Calculated properties

Formula	Space group	System	Functional	Remark	Result	lab value
HfSiO4	I41/amd	-	HSE06 hybrid DFT	-	calculated band gap 7.24 eV	HfSiO4 (amorphous): band gap 6.0 eV
orthorhombic O4 Sn1 Zr1	Cmmm	1/1 superlattice	DFT (PBEsol)	-	hole mass (harmonic mean over directions) 1.696 m_e	-
monoclinic As1 P1 Ta1	Cm	-	HSE06 hybrid DFT	-	volume 16.8 Å³ per atom	-
tetragonal Ca4 Ge2 La1 Lu1 N2	P4/mmm	1/1 superlattice	DFT-LDA	-	calculated band gap 0.00 eV	-
A15 Nb3Sn	Pm-3n	-	HSE06 hybrid DFT	-	volume 18.5 Å³ per atom	volume 18.42 Å³/atom (diffraction)
tetragonal Cd2 Ir1 Sn2	P4/nbm	2/2 superlattice	DFT (PBEsol)	-	formation energy 0.01 eV per atom	-
monoclinic Ba2 F1 H1 I2	P21/m	2/2 superlattice	r2SCAN meta-GGA	-	formation energy -2.41 eV per atom	-
tetragonal Au2 Co1 Cu2 In2 Ni1	P-4m2	1/1 superlattice	MACE-MPA-0 (machine-learned potential)	not the ground state; doubtful: it relaxed to a cell whose proportions differ from the given one's by over 8%	formation energy 0.00 eV per atom	-
tetragonal Ag1 Cd10 Cu1	P4/mmm	1/1 superlattice	PET-OMat-S (machine-learned potential)	-	elastic constant C11 55.58 GPa; elastic constant C12 50.25 GPa; elastic constant C13 41.98 GPa; elastic constant C33 56.01 GPa; elastic constant C44 -2.85 GPa	-
hexagonal As1 Cd1 Fr1	P-6m2	-	PET-MAD-S 1.6 (machine-learned potential)	-	shear modulus (Hill average) 13.91 GPa; Young's modulus (Hill average) 35.57 GPa; elastic constant C11 59.33 GPa; elastic constant C12 23.90 GPa; elastic constant C13 10.60 GPa; elastic constant C33 40.59 GPa	-
trigonal Co2 Ir3 Pt1	P3m1	-	DFT (PBEsol)	-	density 18.56 g/cm³; mean distance to the nearest neighbour 2.560 Å; lattice constant a 2.680 Å; lattice constant c 12.80 Å; mean distance from Co to its 12 nearest neighbours 2.590 Å	-
monoclinic Au1 Pb2 Pd1 Y4	Pm	1/1 superlattice	OFR2	-	density of states within about 0.4 eV of the Fermi level 0.621 states/eV per atom	-
tetragonal Cr8 Ga1 In1	P4/m	1/1 superlattice	DFT (PBEsol)	not the ground state; doubtful: two programs disagree under PBEsol	extinction coefficient at 589 nm 4.203	-
tetragonal Mg4 S2 Se1 Te1	P-4m2	-	r2SCAN meta-GGA	-	electron effective mass 0.28 electron masses	-
tetragonal Ag1 In4 Ni1	P4/nbm	1/1 superlattice	SevenNet-0 (machine-learned potential)	doubtful: it relaxed to a cell whose proportions differ from the given one's by over 8%	volume 21.1 Å³ per atom	-
trigonal Br3 Cs2 I3 Mo1	P3m1	1/1 superlattice	MS-PBEl	-	magnetic moment 0.22 μB per atom	-